crystal & symmetry & system & method & remark & result & experiment \\
\hline
PtPdSi$_{2}$ (100) surface & Pmn2$_{1}$ & t$_{film}$ = 3.6 Å & revPBE & - & density of electronic states g(E) within roughly 0.2 eV on either side of the Fermi level 0.625 states/eV per atom & - \\
SnSb2STe3 & Cm & - & rVV10 & - & unit-cell edge length a 7.467 Å; b-axis length 4.317 Å; c lattice constant 14.16 Å; ρ 5.745 g/cc; average nearest-neighbor distance ⟨d$_{NN}$⟩ 3.002 Å; Sn–neighbour distance averaged over the 3 closest atoms 2.995 Å & - \\
SnS2 & I-42d & (110) surface, 9.5 Å film & LDA & - & average nearest-neighbor distance ⟨d$_{NN}$⟩ 2.341 Å; height difference between the highest and lowest nuclei in the film 8.306 Å; minimum atomic pair distance r$_{min}$ 2.208 Å & - \\
BiCdO$_{2}$Cl & P2$_{1}$/m & - & optB86b-vdW & - & average volume per atom 19.1 A^3/atom & volume 18.65 Å³/atom (293 K, diffraction) \\
SnSi5C6 & P3m1 & - & HSE03 & - & calculated largest spacing between adjacent energy levels near the Fermi level 1.314 eV; calculated energy gap between occupied and unoccupied states 1.314 eV & - \\
MgGeN2 & P3m1 & - & PBE+D3 & doubtful: the gap is so narrow that the bands may be crossed or inverted & calculated E$_{gap}$ 0.04 eV & MgGeN2 (Pna21): band gap 4.28 eV (film, optical transmittance) \\
Ge$_{2}$BiSbTe$_{5}$ & Cm & neutral fluorine interstitial defect, 36-atom simulation cell & LDA & - & net magnetic moment of the simulation cell (spin only) 0.910 μB; largest single-site spin moment (m$_{max}$) 0.185 μB & - \\
MgZn2O3 & P2/m & neutral Zn vacancy (site 3 of 3), 48-atom cell, from the pure elements & GGA-PBE & - & E$_{form}$ 3.90 eV & - \\
Cd2TeS & Cm & - & Stillinger-Weber (force field) & - & average volume per atom 29.1 A^3/atom & - \\
NiCoCaAs$_{2}$ & I$\bar{4}$m2 & - & WC & - & density of electronic states g(E) within roughly 0.2 eV on either side of the Fermi level 0.794 states/eV per atom; spin polarisation near the Fermi level -32.97 %; largest single-site spin moment (m$_{max}$) 0.612 μB & - \\
ordered Sc$_{0.75}$In$_{0.25}$N & Cmmm & - & HSE03 & - & calculated largest spacing between adjacent energy levels near the Fermi level 1.663 eV; calculated energy gap between occupied and unoccupied states 1.663 eV & - \\
zinc blende indium(III) antimonide (110) surface & - & t$_{film}$ = 9.2 Å & GGA-PBEsol & - & EA 3.87 eV & electron affinity 4.59 eV (single crystal, (110) face, photoelectric threshold minus gap) \\
orthorhombic zinc silicon nitride (100) surface & Pna2$_{1}$ & t$_{film}$ = 7.9 Å & HSE06@PBE & - & EA 3.11 eV & - \\
BiInIr (110) surface & F$\bar{4}$3m & t$_{film}$ = 9.1 Å & GGA-PBEsol & - & work function Φ 4.36 eV & - \\
ordered Ga$_{0.25}$Al$_{0.75}$As (11$\bar{2}$0) surface & R3m & t$_{film}$ = 8.0 Å & LDA & - & ionisation energy 5.44 eV & - \\
Sc$_{6}$Ga$_{2}$BAl$_{3}$N$_{12}$ & P31m & - & SevenNet-0 (machine-learned potential) & - & v$_{t}$ (polycrystal) 3.828 km/s; Θ$_{D}$ (elastic) 555.2 K & - \\
Ni2RhTe4 & C2/m & - & GGA-PBEsol & - & average volume per atom 20.3 A^3/atom & - \\
B19 PtMo (001) surface & - & t$_{film}$ = 4.9 Å & GGA-PBEsol & - & calculated E$_{gap}$ 0.00 eV & - \\
NiCoSi$_{4}$ & R$\bar{3}$m & - & MACE-MPA-0 (machine-learned potential) & - & average volume per atom 13.1 A^3/atom & - \\
ordered Mg$_{0.2}$Zn$_{0.8}$S & - & (11-20) film, around 8 Å in thickness, indices relative to the ordered structure's axes, outermost S exchanged for Te & revPBE & - & EA 3.13 eV & - \\
lutetium orthoaluminate & I4/mcm & - & SevenNet-l3i5 (machine-learned potential) & - & formation energy per atom -3.27 eV per atom & - \\
InAgSeTe & I2$_{1}$2$_{1}$2$_{1}$ & neutral indium vacancy defect, 32-atom cell, chemical potentials of the pure elements & GGA-PBE & doubtful & E$_{form}$ 2.71 eV & - \\
Bi$_{2}$OS$_{2}$ & P4/nmm & sheet, 2 ML & HSE06@PBE & - & ionisation energy 5.21 eV & - \\
TiSi$_{2}$O$_{6}$ & C2 & - & GGA-PBEsol & - & average volume per atom 14.7 A^3/atom & - \\